Pt2S3Se3Sn in Cm, two-dimensional crystal, 2 layers / HSE06@PBE / calculated smallest direct gap 1.740 eV
S3Se2Zn5 in R3m / HSE06 / calculated smallest direct gap 2.870 eV
CdPbSeTe(11-20) surface in R3m, 8.5 Å film / LAK / calculated smallest direct gap 1.612 eV
lithium tantalum niobium oxide (Li2TaNbO6) in R-3, (11-20) surface plane, 10.3 Å film / PBEsol / calculated smallest direct gap 3.152 eV
Al5P4As in R3m, (11-20) surface, 7.8 Å film / HSE06 / calculated smallest direct gap 2.218 eV
Sb2Se3 in Pnma, sheet, 2 layers / PBE+D3 / calculated smallest direct gap 0.873 eV [lab value: bulk Sb2Se3 (Pnma): smallest direct gap 1.22 eV]
hexagonal diamond Si in P63/mmc, (11-20) surface, 3.8 Å film, hydrogen-capped / PBEsol / calculated smallest direct gap 3.085 eV [lab value: bulk Si (phase not stated): smallest direct gap 3.4 eV (4.2 K, at the Γ point)]
wurtzite BN / PBE0@PBE / calculated smallest direct gap 10.63 eV [lab value: BN (hexagonal (h-BN), P63/mmc): smallest direct gap 6.45 eV (film, doped, 300 K, photocurrent excitation spectroscopy)]
WMoTe4 in C2/m, sheet, 1 layer / LDA / calculated smallest direct gap 1.113 eV
GeN4Si2(010) surface in P21/m, 7.5 Å film / PBE / calculated smallest direct gap 0.899 eV
GeBi2Te4 in R3m / HSE06 (remark: doubtful: the step to a band edge, which was taken from another method's bands, may not hold here) / calculated smallest direct gap 0.409 eV [lab value: GeBi2Te4 (R-3m): band gap 0.2 eV (0 K)]
GeSe2Sn in Pmc21, two-dimensional crystal, 1 layer / HSE06@PBE / calculated smallest direct gap 1.707 eV
Cs2I6Te(111) surface in Fm-3m, 20.1 Å film / LDA / calculated smallest direct gap 1.315 eV
lanthanum yttrium oxide (La3YO6) in P3m1 / r2SCAN+rVV10 / calculated smallest direct gap 4.331 eV
Li2HCl in R-3m, (11-20) surface, 5.0 Å film / PW91 / calculated smallest direct gap 3.392 eV
lithium palladium hydride (Li2PdH4) in I4/mmm, (101) surface plane, 11.0 Å film / PBEsol / calculated smallest direct gap 1.862 eV
altaite (PbTe), (110) surface plane, 9.1 Å film / HSE03 / calculated smallest direct gap 1.249 eV [lab value: bulk PbTe (rocksalt, Fm-3m): smallest direct gap 0.32 eV (300 K)]
lanthanum lutetium oxide (LaLuO3) in P3m1, (11-20) surface plane, 5.6 Å film / PBEsol / calculated smallest direct gap 2.972 eV [lab value: LaLuO3 (Pnma): optical gap 5.6 eV (at an unstated temperature, on a single crystal)]
rock-salt SrO in Fm-3m / r²SCAN / calculated smallest direct gap 3.822 eV [lab value: smallest direct gap 5.79 eV (NaCl structure, 2 K, at X)]
InGaO3 in R-3 / r²SCAN / calculated smallest direct gap 2.600 eV [lab value: InGaO3 (β-Ga2O3 type, C2/m): band gap 3.3 eV (approximate)]
yttrium scandium gallium nitride (Y2ScGaN4) in Cm, (010) surface plane, 8.1 Å film / PW91 / calculated smallest direct gap 0.699 eV
GaSe in C2/m, sheet, 2 layers / r²SCAN / calculated smallest direct gap 2.240 eV [lab value: bulk GaSe (hexagonal layered): smallest direct gap 2.2 eV]
lanthanum tantalum oxide (LaTaO4) in Cmc21, (010) surface plane, 22.5 Å film / PBE / calculated smallest direct gap 3.507 eV
t-HfO2(100) surface, 3.6 Å film / PBE / calculated smallest direct gap 4.038 eV [lab value: bulk HfO2 (phase not stated): smallest direct gap 5.9 eV]
3R-MoSSe in R3m / PBE+D3(BJ) / calculated smallest direct gap 1.670 eV
SiSn(11-20) surface in P63mc, 6.3 Å film, hydrogen-capped / HSE06@PBE / calculated smallest direct gap 2.929 eV
hafnium zirconium oxide (HfZrO4) in P21, (001) surface plane, 5.3 Å film / HSE06@PBE / calculated smallest direct gap 3.735 eV
Pb5Se4Te in R-3m / LDA / calculated smallest direct gap 0.264 eV
Hg5Se2Te3(11-20) surface in R3m, 9.0 Å film / PBEsol / calculated smallest direct gap 0.562 eV
AlGaNP(11-20) surface in P3m1, 5.2 Å film / r²SCAN / calculated smallest direct gap 1.699 eV
SSe2TeZn4(11-20) surface in P3m1, 6.0 Å film / HSE06@PBE / calculated smallest direct gap 3.073 eV
Mg2ZnO3 in Immm, (001) surface, 9.1 Å film / HSE06@PBE / calculated smallest direct gap 2.982 eV